According to PBEsol, Al5InN6 [P3m1] has an atomic volume of 11 Å^3/atom.
According to WC, AgBiCuPd [F-43m] (remark: without LO-TO splitting) has an ω_max(Γ) of 138 cm-1.
At the PET-OMat-S (machine-learned potential) level, ordered W0.5Mo1.5AgPt [Pmm2] shows an atomic volume of 16 Å^3/atom.
At the HSE06@PBE level, barium sulfite [P21/m] shows a calculated bandgap energy of 5.8 eV.
At the r2SCAN level, baddeleyite-type NOTa shows an enthalpy of formation of -2.2 eV/atom.
At the MACE-MPA-0 (machine-learned potential) level, AgFeAsCl [R3m] (remark: not the ground state; doubtful: it relaxed to a cell whose proportions differ from the given one's by over 8%; without LO-TO splitting) shows an ω_max(Γ) of 236 cm-1.
According to PBE+SOC, CuPdSn8 [C222] (-1.2% uniaxial strain along [100]) has a D(E) averaged from about 0.2 eV below to about 0.2 eV above E_F of 0.400 states/eV per atom.
According to PET-MAD-S 1.6 (machine-learned potential), Ir2PtSi4Ti [Pm] (+1.5% uniaxial strain along [001]) has an atomic volume of 15 Å^3/atom.
At the GW (G0W0@PBE) level, sphalerite (zinc sulfide) shows a calculated bandgap energy of 3.4 eV. In experiments on ZnS (F-43m), the band gap is 3.7 eV (295 K, optical transmission).
According to PBEsol, AsCdPd5 [P4/mmm] has a D(E) averaged from about 0.2 eV below to about 0.2 eV above E_F of 0.374 states/eV per atom.
According to PBE, Ag2PdSn [Pm] has an atomic volume of 18 Å^3/atom.
According to LDA, CdO6Sn5 [Cm] (remark: without LO-TO splitting) has an ω_max(Γ) of 551 cm-1.
At the SevenNet-l3i5 (machine-learned potential) level, Si4TaZr [Amm2] shows an atomic volume of 16 Å^3/atom.
At the PBEsol level, CoNiPt2 [Pmmm] (-3% biaxial strain in the (001) plane) shows a longest Ni bond length in the first coordination shell of 2.741 Å and a perpendicular strain ε_⊥ along the (001) normal of 2.694 %.
At the PBEsol level, Ag3Ca [I4/mmm] shows a D(E) averaged from about 0.2 eV below to about 0.2 eV above E_F of 0.411 states/eV per atom and an average electron speed at the Fermi level of 8.230 10⁵ m/s.
According to LDA, CdO6Zn5 [Cm] (-1.2% biaxial strain in the (100) plane) has an atomic volume of 12 Å^3/atom.